| Formula | Space group | System | Functional | Remark | Result | lab value |
|---|---|---|---|---|---|---|
| IrPdSi2 | Pmn21 | - | RPBE | - | density of states within about 0.2 eV of the Fermi level 0.175 states/eV per atom | - |
| CN2Zr3 | No. 164 | - | PBE | - | density of states within about 0.4 eV of the Fermi level 0.291 states/eV per atom | - |
| AlGaIn4N6 | No. 8 | (0 1 0) surface plane, 5.1 Å thick layer | PBE0@PBE | - | ionization potential 6.01 eV | - |
| MoPt2-type Pt2W | - | - | PBE | - | density of states within about 0.4 eV of the Fermi level 0.518 states/eV per atom | - |
| rutile CrO2 | - | (1 0 0) surface plane, 6.6 Å thick layer | PBE | doubtful: it includes the strain energy of another functional's geometry | surface energy 1.06 J/m² | - |
| cubic vacancy-ordered double perovskite I6Rb2Sn | - | - | PBEsol | - | bulk modulus 12 GPa | - |
| GeO8SiSn2 | No. 6 | - | PBEsol | - | computed band gap 1.47 eV | - |
| Ga3AlAs3Sb | Pmm2 | - | r²SCAN | - | lattice constant a 4.095 Å; lattice constant b 4.100 Å; lattice constant c 11.55 Å | - |
| AgAl12Au3 | No. 229 | - | EAM (force field) | - | bulk modulus 91 GPa | - |
| Pb4Se2SnTe3 | No. 8 | neutral helium at an interstitial site, 30-atom simulation cell, with respect to the elemental phases | PET-OMAD-S (machine-learned potential) | - | defect formation energy 0.79 eV | - |
| AlCu2InO4 | No. 166 | - | SevenNet-0 (machine-learned potential) | - | shear modulus (Hill average) 37.47 GPa; Young's modulus (Hill average) 103.1 GPa; elastic constant C11 164.5 GPa; elastic constant C12 84.89 GPa; elastic constant C13 107.3 GPa; elastic constant C33 451.2 GPa | - |
| cubic SrZrO3 | Pm-3m | N substituting for O, 16.7% N | r²SCAN | - | net spin moment of the cell 1 μB; largest spin moment on one atom 0.545 μB | - |
| AgAs2CuMg2 | No. 115 | - | PBE | - | density of states within about 0.4 eV of the Fermi level 0.102 states/eV per atom | - |
| anti-ThCr2Si2-type BiLa2O2 | - | neutral bismuth vacancy defect, 25-atom simulation cell, with respect to the elemental phases | PBE | - | defect formation energy 1.26 eV | - |
| HfZr7N8 | C2/m | C substituting for N (site 3 of 3), 12.5% C | PBEsol | - | density of states within about 0.4 eV of the Fermi level 0.304 states/eV per atom | - |
| soda niter (NNaO3) | - | - | HSE06@PBE | - | computed widest gap near the Fermi level 5.194 eV; computed gap between filled and empty levels 5.194 eV | - |
| MoO6W | No. 11 | nitrogen substitutional on oxygen (site 6 of 6), 8.33% N-doped | B3LYP | doubtful: the step to a band edge, which was taken from another method's bands, may not hold here | computed gap between filled and empty levels 0.000 eV | - |
| bcc W | - | (1 1 0) surface plane, 11.2 Å thick layer | revPBE | - | density of states within about 0.2 eV of the Fermi level 0.685 states/eV per atom | - |
| Al6As4PSb | No. 8 | - | PBEsol | - | energy of formation -0.39 eV per atom | - |
| LaOSbSe2 | No. 129 | - | PBE | - | lattice constant a 4.102 Å; lattice constant c 14.69 Å; density 5.841 g/cm³; mean distance to the nearest neighbour 2.572 Å; shortest distance between two atoms 2.395 Å | a = 4.143, c = 14.345 Å (powder, X-ray diffraction) |
| Co2HfSi2 | No. 139 | (1 0 0) surface plane, 5.5 Å thick layer | PBEsol | - | density of states within about 0.2 eV of the Fermi level 0.991 states/eV per atom | - |
| BCoFe | No. 69 | (1 1 0) surface plane, 5.3 Å thick layer | PBEsol | - | surface energy 3.03 J/m² | - |
| PbSnSe2 | P4/nmm | (100) surface, 6.5 Å film | PBEsol | - | computed smallest direct gap 0.818 eV | - |
| Ge3N8Si3 | No. 174 | neutral nitrogen vacancy defect (next to 1 Ge and 2 Si), simulation box of 28 atoms | LDA | doubtful | net spin moment of the cell 0.192 μB; largest spin moment on one atom 0.044 μB | - |